First-principles data

CsMnI3 (P6_3/mmc), biaxial ε_∥ = +3%, (0001) plane
functional: HSE06 hybrid DFT
magnetic moment: 0.00 μB per atom

V2NbMoO8 (Cmmm)
functional: GGA-PBEsol
magnetic moment: 0.32 μB per atom

NdNaOS (P4/nmm)
functional: GGA-PBEsol
magnetic moment: 0.75 μB per atom

K2NiTe2O6 (R-3m)
functional: PBE+U
magnetic moment: 0.00 μB per atom

Co2GaAlO5 (P63/mmc)
functional: r2SCAN meta-GGA
magnetic moment: 0.00 μB per atom

Fe3Sn (Pm-3m), on the lattice of Fe3Ga
functional: revTPSS
magnetic moment: 1.57 μB per atom
expt.: Fe3Sn (P63/mmc): net moment 1.7 μB/atom (at 2 K, by SQUID magnetometry, on a single crystal)

LiTi2MnF10 (Fdd2)
functional: r2SCAN meta-GGA
magnetic moment: 0.29 μB per atom

FeMn2Ni (P4/mmm)
functional: GGA-PBE
remark: not the ground state; doubtful
magnetic moment: 0.56 μB per atom

Fe2Co3Ni2 (I4mm), ε_[110] = +2.4%, uniaxial
functional: GGA-PBE
magnetic moment: 1.60 μB per atom

TiVS4, ultrathin sheet, cell parameters taken from HfVS4
functional: GGA-PBE
magnetic moment: 0.17 μB per atom

CaCdMn2Bi4 (Pmm2)
functional: GGA-PBEsol
magnetic moment: 0.02 μB per atom

Tl2MnGeTe4 (I-42m), biaxial ε_∥ = +1.2%, (001) plane
functional: GGA-PBEsol
magnetic moment: 0.00 μB per atom

Fe2PdNiB2 (Fmm2)
functional: GGA-PBE
magnetic moment: 0.73 μB per atom

Fe3Co2NbO8 (C2)
functional: r2SCAN meta-GGA
magnetic moment: 0.00 μB per atom

Mn3NiSn2O8 (Imma)
functional: r2SCAN meta-GGA
magnetic moment: 0.21 μB per atom

CrTaO2S2 (Cmmm)
functional: GGA-PBE
magnetic moment: 0.47 μB per atom

LiVH4 (I4_1md)
functional: revPBE
remark: not the ground state
magnetic moment: 0.33 μB per atom

MnPdPtNi9 (P4mm)
functional: GGA-PBEsol
magnetic moment: 0.80 μB per atom

K2LiOs2O6 (R-3)
functional: GGA-PBE
magnetic moment: 0.09 μB per atom

TaTiV2O8 (Cm), biaxial ε_∥ = -1%, (001) plane
functional: r²SCAN+D3(BJ)
magnetic moment: 0.25 μB per atom

FeVO4 (Immm)
functional: LAK
magnetic moment: 0.00 μB per atom

La2Co2AlAs (P4mm), biaxial ε_∥ = +1%, (001) plane
functional: GGA-PBEsol
magnetic moment: 0.17 μB per atom

SbCoNi2O6 (R3)
functional: r2SCAN meta-GGA
magnetic moment: 0.00 μB per atom

Gd3Ni3Sb4 (Fdd2)
functional: PBE+U
magnetic moment: 0.00 μB per atom